Compound, Space group, Case, observed, Method, Remark, Result
tetragonal PtO, -, -, -, DFT-HSE06, -, computed least direct gap 1.03 eV
F6 Li1 Na1 Rb1 Tl1, P2_1, -, -, "derived from HSE06, and from the study of self-trapping (r2SCAN, with the carrier's self-interaction removed), with any spin-orbit correction", -, "computed band gap, with any spin-orbit shift, less the depth of the self-trapped electron's level 2.26 eV"
(11-23)-oriented Al1 O6 Tm3 surface, R-3, -, -, DFT-r2SCAN, -, surface energy 1.49 J/m²
Na1 Ni3 O6, C2/m, -, -, r2SCAN+U+rVV10, -, shear modulus 47 GPa; Young's modulus 117 GPa
Li2Ba4Si4O12Te, I-42m, (101) surface, -, DFT-r2SCAN, -, ionization energy 4.00 eV
Bi1 Mg2 O6 Sc1, R3, -, -, DFT-r2SCAN, -, volume 11.6 Å³ per atom
Bi1 Ni14 O56 Tl1 Y16, C2/m, -, -, r2SCAN+U, -, magnetic moment 0.00 μB per atom
Cd3 S1 Te2, P3m1, -, -, DD-r2SCANH with spin-orbit coupling, -, computed band gap 0.99 eV
Li3Sc5Co4, P4/mmm, -, -, DFT-r2SCAN, -, largest atomic moment 1.23 μB; magnetisation 0.07 T; size of the spin polarisation at Fermi level 23 %; lead of parallel spins over the best other order 4 meV per magnetic atom
CaIrZn, Cmcm, -, -, DFT-r2SCAN, -, density 8.51 g/cm³; energy above competing phases 67 meV/atom; cohesive energy 4.00 eV/atom; states at Fermi level 0.44 per eV per atom
InGa2Al3As6, P31m, -, -, "the study of doping limits (r2SCAN, against HSE06's band edges)", -, p-type doping limit above the valence-band top -0.71 eV; n-type doping limit below the conduction-band bottom -0.32 eV
K1 O7 Si2 Ta1, P4bm, -, -, DFT-HSE06, -, computed band gap 5.77 eV
Cl2 Mn1 S2 Sn2, C2/m, -, -, r2SCAN+rVV10, -, magnetic moment 0.00 μB per atom
SrCu7O12, Im-3, -, -, DFT-r2SCAN, -, shear modulus 77 GPa; Young's modulus 205 GPa
Pt3 Sc2 Y3, P6_3/mcm, -, -, DFT-r2SCAN, -, magnetic moment 0.00 μB per atom
MnAl2B, Cmcm, -, -, DFT-r2SCAN, -, density 4.23 g/cm³; energy above competing phases 46 meV/atom; cohesive energy 4.35 eV/atom; states at Fermi level 0.30 per eV per atom
Os13 Si3 Zr8, P-3m1, element: Si, -, DFT-r2SCAN, -, surface energy of the lowest termination of the easiest face 1.97 J/m²; work function of the lowest termination of the easiest face 4.18 eV; share of Si in the easiest face as seen from above 33 %
(010)-oriented Al1 As1 Ge2 O8 surface, Cmmm, -, -, DFT-r2SCAN, about 0.5 eV more on a face of like energy, semilocal ionisation energy 8.23 eV; semilocal electron affinity 5.86 eV
(001)-oriented As1 Au1 B1 Ge30 Ni25 Pd5 Rh1 surface, Pm, spin polarisation off, -, DFT-r2SCAN, -, surface energy 1.29 J/m²
As1 Ca1 La1 Te1, F-43m, -, -, r2SCAN+rVV10, -, density 5.15 g/cm³; cohesive energy 4.82 eV/atom
Cd3(SH)S2Cl, C2/c, -, -, DFT-r2SCAN, -, computed band gap 2.17 eV
(001)-oriented B6 Cd1 Mo6 surface, I-4m2, -, -, the study of adsorption in HSE06+D4 (starting from r2SCAN's structures), -, adsorption energy of O by HSE06+D4 1.14 eV
Se16 Ti2 V9, P-1, -, -, DFT-PBEsol, -, volume 17.9 Å³ per atom
Li1 O3 Te1, R3, -, -, an optimally tuned hybrid with spin-orbit coupling, -, computed band gap 2.92 eV
S2 Ti1, P6_3/mmc, -, "S2 Ti1 (P-3m1): formation enthalpy -407 kJ/mol (powder, thermochemical tables of Kubaschewski et al.)", r2SCAN+rVV10, -, formation energy -1.35 eV per atom
Mg3SeS2, Immm, -, -, DFT-r2SCAN, -, magnetic moment 0.00 μB per atom
Be1 Hf1 O3, Pnma, -, -, DFT-r2SCAN, -, density 9.02 g/cm³; energy above competing phases 262 meV/atom; cohesive energy 6.95 eV/atom
SmPt4In, F-43m, (100) surface, -, DFT-r2SCAN, -, surface energy 1.37 J/m²
B2PoF6, P31, -, -, DFT-HSE06, -, computed least direct gap 2.29 eV
Hf1 Pd2 Zr2, P4/nmm, -, -, DFT-r2SCAN, -, shear modulus 56 GPa; Young's modulus 147 GPa
Ba4 Nb2 O9, P6_3/m, -, -, DFT-r2SCAN, -, magnetic moment 0.00 μB per atom
Co1 S4 Ti2, P-3m1, -, -, DFT-r2SCAN, -, shear modulus 44 GPa; Young's modulus 110 GPa